Computed values

barium copper niobium sulfide (BaCuNbS$_{4}$) in I-4 | AFQMC on cohesion (against r2SCAN) | correction by AFQMC to the cohesive energy: 0.03 eV per atom
manganese platinum arsenide (Mn$_{5}$PtAs$_{2}$) in P4/nmm | r2SCAN+rVV10 | volume: 15 Å³ per atom
molybdenum gallium boride (Mo$_{2}$GaB$_{2}$) in Cmmm | r2SCAN | shear modulus: 89.7 GPa | Young's modulus: 240 GPa
nickel aluminum germanide (NiAlGe$_{2}$) in Cmce | r2SCAN | formation energy: -0.1 eV per atom
manganese tantalum niobium sulfide (MnTaNb$_{2}$S$_{6}$) in P6$_{3}$22 | r2SCAN+rVV10 | density: 5.64 g/cm³ | energy above competing phases: 0 meV/atom | cohesive energy: 5.71 eV/atom | states at Fermi level: 0.31 per eV per atom
titanium manganese gold phosphide (TiMnAuP) in Pm | r2SCAN+rVV10 | net magnetic moment: 0.6 μB per atom
Bi2FeO5 in Cmc21 | r2SCAN+U+rVV10 | volume: 14 Å³ per atom
rubidium nickel oxide (RbNiO$_{2}$) in I-42d | r2SCAN | density: 4.59 g/cm³ | energy above competing phases: 80 meV/atom | cohesive energy: 4.02 eV/atom
BaSrTiF6 in C2/m | r2SCAN+U | volume: 16 Å³ per atom
potassium gadolinium yttrium chloride (KGdYCl$_{4}$) in P1 | r2SCAN | volume: 27 Å³ per atom
bismuth iridium vanadium telluride (Bi$_{2}$IrVTe$_{6}$) in P-1 | r2SCAN+rVV10 | volume: 30 Å³ per atom
Cu2MgO3 in Pmmn | r2SCAN+U | net magnetic moment: 0.0 μB per atom
ordered FeGa$_{1.5}$Al$_{2.5}$ in Pc | r2SCAN | density: 5.07 g/cm³ | energy above competing phases: 118 meV/atom | cohesive energy: 3.63 eV/atom | states at Fermi level: 0.09 per eV per atom
bismuth niobium oxide (BiNb$_{2}$O$_{7}$) in P2$_{1}$/c | r2SCAN+rVV10 | density: 6.26 g/cm³ | energy above competing phases: 39 meV/atom | cohesive energy: 6.01 eV/atom
Mg5MnV2O8 in Pm | r2SCAN+U | net magnetic moment: 0.0 μB per atom
terbium hydride (TbH$_{3}$) in C2/m | r2SCAN | volume: 9 Å³ per atom
silver lead cadmium oxide (Ag$_{2}$PbCdO$_{4}$) in C2/m | r2SCAN | bulk modulus: 101 GPa
calcium manganese germanide (CaMnGe) in P-62m | r2SCAN | formation energy: -0.5 eV per atom
Ti-Mn-Sn compound Ti$_{7}$Mn$_{8}$Sn$_{5}$ in P4/m, (311) surface | r2SCAN | work function: 4.3 eV
In in Cmcm, no spin | r2SCAN | volume: 27 Å³ per atom [experiment: In (I4/mmm): volume = 25.49 Å³/atom (diffraction)]
CaSnN2 in No. 166 | HSE06 | theoretical band gap: 2.8 eV [experiment: band gap = 2.3 eV (UV-vis diffuse reflectance)]
strontium copper rhodium nitride (SrCu$_{2}$RhN$_{3}$) in Pm | r2SCAN | net magnetic moment: 0.0 μB per atom
barium zirconium iridium oxide (Ba$_{4}$ZrIr$_{2}$O$_{12}$) in R-3m | HSE06 | theoretical band gap: 2.0 eV
vanadium oxide (V$_{2}$O$_{5}$) in C2/c | r2SCAN+rVV10 | shear modulus: 24 GPa | Young's modulus: 59 GPa